Simulation summary

Task: estimate the PBE result for ordered Hf0.5Zr0.5NF (P-4m2) (uniaxial [110] strain of +3%, laterally clamped).
Answer: calculated minimum vertical band gap 3.355 eV

Task: estimate the r2SCAN result for LaPd5 (P6/mmm).
Answer: density of states N(E) averaged over approximately E_F ± 0.2 eV 0.791 states/eV per atom

Task: estimate the PBE result for cubic perovskite KBiO3 (Pm-3m) (remark: without LO-TO splitting).
Answer: highest phonon wavenumber at q = 0 (without LO–TO splitting) 499 cm-1

Q: What does PBE give for Co2PtPdSi2 (P-4m2) (+1.5% uniaxial deformation along [001])?
A: The mean atomic volume is 14.0 Å^3/atom.

Q: What does PET-OMat-S (machine-learned potential) give for HfTa2C3 (C2/m) (+3% uniaxial deformation along [010])?
A: The mean atomic volume is 11.8 Å^3/atom.

Task: estimate the PBEsol result for SnSiO4 (Pmn21).
Answer: lattice parameter a 2.961 angstrom, cell parameter along the b axis 9.100 angstrom, length of lattice vector c 4.427 angstrom, density 5.868 g/cc and average distance from each atom to its closest neighbor 1.860 angstrom

Q: What does PBE give for BaSrFeH6 (F-43m)?
A: The mean atomic volume is 12.6 Å^3/atom.

Q: What does PET-OMat-S (machine-learned potential) give for Ti9Nb (P-6m2) (at 10 GPa)?
A: The mean atomic volume is 16.2 Å^3/atom.

Q: What does PBE give for HfRuTi2O8 (P422) (on the lattice of HfGeTi2O8)?
A: The average distance from each atom to its closest neighbor is 1.963 angstrom and the average Ru-site bond length (8 nearest neighbors) is 2.141 angstrom.

Task: estimate the LDA result for PbLa2ZrO6 (P21/c) (remark: doubtful: it includes the strain energy of another functional's geometry).
Answer: enthalpy of formation -3.16 eV atom⁻¹

Q: What does PET-OMAD-S (machine-learned potential) give for rock-salt TiN (Fm-3m) ((110) plane strained biaxially by +3%, remaining dimensions unchanged)?
A: The minimum optical phonon frequency ω_min at the Γ point (imaginary modes negative) is 450.4 cm-1.

Q: What does PBEsol give for ordered Hg0.5Zn0.5Se0.5Te0.5 (P2) ((001) plane strained biaxially by +3%, remaining dimensions unchanged)?
A: The calculated energy gap is 0.00 eV.

Task: estimate the PBE result for wurtzite GaP (P6_3mc) ((0001) plane strained biaxially by +3%, remaining dimensions unchanged).
Answer: minimum optical phonon frequency ω_min at the Γ point (imaginary modes negative) 80.31 cm-1

Q: What does PET-MAD-S 1.6 (machine-learned potential) give for Ta3VO10 (Amm2) (+0.75% (100) biaxial strain)?
A: The ΔE vs. the undeformed cell is 1.328 meV/atom and the average in-plane stress (tensile positive) is 1.726 GPa.

Task: estimate the SevenNet-0+D3(BJ) (machine-learned potential) result for α-Si3N4 (P31c) (+1.2% biaxial strain in the (0001) plane).
Answer: mean atomic volume 10.7 Å^3/atom
Experiment gives unstrained Si3N4 (P31c) a volume of 10.49 Å³/atom (diffraction).

Task: estimate the r2SCAN result for ordered In0.5Al0.5V2O4 (C2/m).
Answer: max. atomic spin moment m_s 2.260 μB

Task: estimate the r2SCAN result for TaWMo2 (P2/m).
Answer: lattice parameter a 2.774 angstrom, cell parameter along the b axis 4.490 angstrom, length of lattice vector c 5.298 angstrom, density 14.22 g/cc, average distance from each atom to its closest neighbor 2.751 angstrom and ∠(a, c) of the conventional cell 99.91 deg

Task: estimate the PBEsol result for delafossite CuAlO2 (R-3m) (+2.4% (0001) biaxial strain).
Answer: calculated energy gap 1.74 eV

Q: What does WC give for NdPd2Si2 (I4/mmm)?
A: The magnetization M is 0.67 μB/atom.

Q: What does PBEsol give for CoPdNi2 (Pmm2) (+2.4% (010) biaxial strain)?
A: The magnetization M is 0.88 μB/atom.

Q: What does PBEsol give for Sr2TiPbO6 (I4/m)?
A: The calculated energy gap is 1.72 eV.

Q: What does PBEsol give for ordered Mg0.5Zn0.5O (P3m1)?
A: The calculated energy gap is 1.53 eV.
Experiment gives Mg0.5Zn0.5O (alloy) a band gap of 4.5 eV (film).

Q: What does PW91 give for ordered Mg0.5Zn0.5HfO3 (R3) (-2.4% (0001) biaxial strain)?
A: The calculated minimum vertical band gap is 4.830 eV.

Task: estimate the WC result for a nanosheet of Hf2Te2P.
Answer: workfunction 4.92 eV